MoCoSi4 [R-3m] / MACE-MPA-0 (machine-learned potential) / formation energy: -0.2 eV/atom
CsBi4Te6 [C2/m], +1% biaxial strain in the (100) plane / DFT-PBEsol / volume: 37 Å³/atom [experiment: unstrained CsBi4Te6 (C2/m): volume 36.49 Å³/atom (293 K, diffraction)]
rhombohedral Fe3Cu2 [R-3m, rhombohedral] / PBEsol+DMFT (remark: not the ground state) / largest persistent d-electron local moment in the paramagnet: 1.007 μB / largest instantaneous d-shell moment m_inst: 2.066 μB / quasiparticle mass renormalisation: 2.152
trigonal Zr3IrCo2 [P-3m1, trigonal] / DFT (r2SCAN) / N(E) within ~0.4 eV of E_F: 0.538 states/eV per atom / spin polarization near the Fermi level: 46.49 % / largest single-site spin moment (m_max): 1.598 μB
cubic Co7Pt [Fm-3m, cubic], (001) plane strained biaxially by +3% / DFT (r2SCAN) / N(E) within ~0.2 eV of E_F: 0.811 states/eV per atom / spin polarization near the Fermi level: -67.87 % / largest single-site spin moment (m_max): 2.003 μB / direction-averaged in-plane stress σ_ip (positive for tension): 4.993 GPa
triclinic C11H20P2O3 [P1, triclinic] / DD-r2SCANH / theoretical band gap: 6.4 eV
Zr2SnTiTe8 [C2/m], -1.5% biaxial strain in the (001) plane / r2SCAN+D3(BJ) / d_max from Ti to its first coordination shell: 2.828 angstrom / out-of-plane strain normal to (001): 1.889 %
monoclinic C8H8N2O2 [C2/c, monoclinic], external pressure of 3 GPa / SevenNet-0+D3(BJ) (machine-learned potential) / volume: 8 Å³/atom [experiment: C8H8N2O2 (C2/c) at ambient pressure: volume 9.38 Å³/atom (133 K, diffraction)]
orthorhombic ordered Hf0.75Ti0.25TaSi [Amm2, orthorhombic], under uniaxial strain of -3% in the [010] direction / hybrid DFT (HSE06) / N(E) within ~0.4 eV of E_F: 0.347 states/eV per atom
monoclinic Ti4SnS10 [C2/m, monoclinic], (001) plane strained biaxially by +2.4% / PET-MAD-S 1.6+D3(BJ) (machine-learned potential) / volume: 21 Å³/atom
orthorhombic Sn2Cd3S3Se2 [Imm2, orthorhombic] / vdW-DF2 / theoretical band gap: 0.7 eV
RuRhCo2Al4 [I4/mmm] / DFT-PBEsol / N(E) within ~0.2 eV of E_F: 0.282 states/eV per atom / Voigt–Reuss–Hill shear modulus: 127.3 GPa / Young's modulus E in the Hill approximation: 316.1 GPa / elastic stiffness constant C11: 376.4 GPa / elastic stiffness constant C12: 105.1 GPa / elastic stiffness constant C13: 126.9 GPa